Computed values

monoclinic K₈LiAlP₄ (space group C2/m), biaxially strained by +0.5% in the (010) plane by DFT (PBE) → maximum first-shell bond length around phosphorus 2.352 Å, out-of-plane strain ε⊥ for the (010) orientation -0.273 %
cubic double perovskite lead scandium tantalate by DFT (PBE) → atomic volume 14 Å³/atom
cubic PtAu (space group Pm-3m) by r2SCAN meta-GGA → density of states N(E) averaged over approximately EF ± 0.2 eV 0.702 states/eV per atom, mean Fermi speed 4.557 10⁵ m/s, ΔE (vs. P-6m2 phase) 75.44 meV atom⁻¹
hexagonal ordered InSe₀.₅S₀.₅ (space group P-6m2), 0% unlike-species pairs, P-6m2 ordering by PBE+D3(BJ) → enthalpy of formation -0.5 eV atom⁻¹
monoclinic SnSi₅C₄Ge₂ (space group Cm) by DFT-LDA → density of states N(E) averaged over approximately EF ± 0.4 eV 0.097 states/eV per atom
hexagonal K₄GeCS₆ (space group P-62m) by DFT (PBE) → enthalpy of formation -0.7 eV atom⁻¹
orthorhombic Ag₂CdTl (space group Pmm2) by SevenNet-l3i5 (machine-learned potential) → atomic volume 22 Å³/atom
orthorhombic scandium borate (space group Pmmn) by DFT (PBE) (remark: doubtful) → me* 1.66 m_e
cubic CsRbZrCl₆ (space group F-43m) by DFT (PBE) → atomic volume 33 Å³/atom
orthorhombic ordered Zr₀.₈Ti₀.₂O₂ (space group Immm) by SevenNet-l3i5 (machine-learned potential) → atomic volume 11 Å³/atom
rhombohedral Pt₄Au₃ (space group R3m), [0001] axis strained by +3%, remaining dimensions unchanged by EAM (force field) → E_strained − E_unstrained 8.825 meV atom⁻¹, longitudinal stress in uniaxial tension (+) or compression (−) 4.625 GPa
orthorhombic zirconium silicate (space group Ima2) by DFT (PBEsol) → theoretical density 2.001 g/cm3, average nearest-neighbour interatomic distance 1.728 Å, lattice parameter a 5.554 Å, unit cell dimension b 10.14 Å, lattice parameter c 10.81 Å, average Zr-site bond length (4 nearest neighbors) 1.942 Å; vs experimental value: ZrSiO4 (zircon (high), I41/amd): density 4.68 g/cm³
monoclinic In₂GaYN₄ (space group Pm), ε_[001] = -2%, uniaxial by GW (G0W0@PBE) → calculated bandgap 1.2 eV
trigonal MgZn₂O₃ (space group P3m1) by rev-vdW-DF2 → me* 0.21 m_e
Al2SeS (space group P3m1) by PET-MAD-S 1.6 (machine-learned potential) (remark: doubtful: it includes the strain energy of another functional's geometry) → ΔE relative to the P-3m1 configuration -0.213 meV atom⁻¹
cubic RuCoCuAl (space group F-43m) by MACE-MPA-0 (machine-learned potential) → longitudinal sound speed in the polycrystalline material 5.729 km s⁻¹, transverse sound velocity vt of the polycrystalline aggregate 2.890 km s⁻¹, Debye temperature ΘD from the average sound velocity 414.0 K
tetragonal TaRuCo₂ (space group P4/mmm) by DFT (PBE) → density of states N(E) averaged over approximately EF ± 0.2 eV 1.066 states/eV per atom, mean Fermi speed 3.149 10⁵ m/s, Hill shear modulus 127.5 GPa, Hill Young's modulus EH 328.1 GPa, elastic constant C11 366.1 GPa, elastic constant C12 232.2 GPa
Ga5PAs4 (space group R3m) by GFN1-xTB (tight binding) → atomic volume 24 Å³/atom
Fe2PtNi (space group Pmm2), -1.5% biaxial strain in the (010) plane, other dimensions held by DFT-LDA → total magnetic moment per atom 1.5 μB per atom
B4NP2As (space group Amm2), at 8 GPa by r2SCAN meta-GGA → atomic volume 10 Å³/atom
CdPbSSe (space group R3m), -0.8% biaxial strain in the (0001) plane by DFT (PBEsol) → lattice parameter a 4.035 Å, lattice parameter c 20.07 Å, theoretical density 7.582 g/cm3, average nearest-neighbour interatomic distance 2.801 Å, distance from selenium to the closest atom in its first coordination shell 2.827 Å, maximum first-shell bond length around selenium 2.995 Å
AgCuCl2 (space group R3m), at 1.5 GPa by DFT (PBE) → atomic volume 22 Å³/atom
cubic manganese (space group Fm-3m) by DFT (PBE) (remark: doubtful) → atomic volume 11 Å³/atom; vs experimental value: Mn (I-43m): volume 12.21 Å³/atom (298 K, diffraction)
trigonal TlGaSeTe (space group P3m1), biaxially strained by -3.6% in the (0001) plane by PBE+D3 → calculated bandgap 0.0 eV